| Formula | Space group | System | measured | Functional | Remark | Result |
|---|---|---|---|---|---|---|
| GeTe | - | 2D sheet | - | PBE | - | lattice constant a 4.245 Å; mean distance to the nearest neighbour 2.732 Å; height between the outermost atoms 3.034 Å; mean distance from Te to its 3 nearest neighbours 2.832 Å |
| Ti3SeS2 | Cm | - | - | PBEsol | - | lattice constant a 8.625 Å; lattice constant b 3.270 Å; lattice constant c 6.526 Å; density 5.276 g/cm³; mean distance to the nearest neighbour 2.453 Å; β of the conventional cell 101.3 ° |
| BaMn2Sb2 | I4/mmm | - | a = 4.39, c = 14.28 Å (single crystal, 6 K, single-crystal neutron diffraction) | PBEsol | not the ground state | lattice constant a 4.431 Å; lattice constant c 12.55 Å; density 6.617 g/cm³; mean distance to the nearest neighbour 2.824 Å; shortest distance between two atoms 2.638 Å |
| La3YAs4 | I4/mmm | - | - | LDA | - | lattice constant a 5.991 Å; lattice constant c 11.95 Å |
| A15 Nb3Ir | - | - | a = 5.135 Å (A15) | r2SCAN | - | lattice constant a 5.147 Å |
| Y3Si2I | P-3m1 | P substituting for Si, 1 in 8 | - | PBEsol | - | lattice constant a 4.136 Å; lattice constant c 10.55 Å; mean distance from the doped site to its 6 nearest neighbours 2.816 Å; change in volume per atom -0.625 % |
| Mg3MnO4 | C2/m | - | - | PBEsol | - | lattice constant a 10.03 Å; lattice constant b 2.999 Å; lattice constant c 5.233 Å |
| calcite-type NiCO3 | - | copper dopant on a nickel site (Cu_Ni), 1 of 8 replaced | - | PBEsol | - | lattice constant a 4.579 Å; lattice constant c 14.52 Å; mean distance from the doped site to its 6 nearest neighbours 2.091 Å; change in volume per atom 0.489 % |
| ε-Ag3Sn | Pmmn | Zn substituting for Ag (site 1 of 2), 16.7% Zn | - | PBEsol | - | lattice constant a 4.760 Å; lattice constant b 5.888 Å; lattice constant c 5.144 Å; mean distance from the doped site to its 12 nearest neighbours 2.939 Å; change in volume per atom -0.773 % |
| rutile SnO2 | P42/mnm | - | a = 4.738, c = 3.188 Å (rutile, 299 K, X-ray diffraction) | PBE | - | lattice constant a 4.820 Å; lattice constant c 3.237 Å |
| WMoSe2Te2 | P-6m2 | bismuth dopant on a selenium site (Bi_Se), 1 of 8 replaced | - | PBE+D3(BJ) | - | lattice constant a 3.412 Å; lattice constant c 13.07 Å; mean distance from the doped site to its 3 nearest neighbours 2.814 Å; change in volume per atom 1.003 % |
| 8H-SiC | - | boron dopant on a carbon site (B_C) (site 1 of 4), 12.5% B doping | - | PBE | - | lattice constant a 3.103 Å; lattice constant c 20.66 Å; mean distance from the doped site to its 4 nearest neighbours 2.019 Å; change in volume per atom 2.530 % |
| WP2 | Cmc21 | - | a = 3.164, c = 4.98 Å (orthorhombic Cmc2_1, powder X-ray diffraction, on the paper's own axes), density 9.17 g/cm³ (MoP2 type) | PBE | - | lattice constant a 3.188 Å; lattice constant b 11.22 Å; lattice constant c 5.008 Å; density 9.113 g/cm³; mean distance to the nearest neighbour 2.282 Å; shortest distance between two atoms 2.175 Å |
| CdHgSTe | P3m1 | V substituting for Cd, under +0.8% of biaxial strain in the (0001) plane (on the ordered crystal's own axes), 25% V | - | PBEsol | - | lattice constant a 4.408 Å; lattice constant c 7.043 Å; mean distance from the doped site to its 4 nearest neighbours 2.546 Å; change in volume per atom -1.250 % |
| TaNb3C4 | P-6m2 | - | - | PBE | - | lattice constant a 3.702 Å; lattice constant c 8.867 Å |
| CdZnO2 | Pmc21 | - | - | PBE | - | lattice constant a 3.440 Å; lattice constant b 6.072 Å; lattice constant c 5.579 Å; density 5.979 g/cm³; mean distance to the nearest neighbour 2.057 Å; mean distance from Cd to its 4 nearest neighbours 2.229 Å |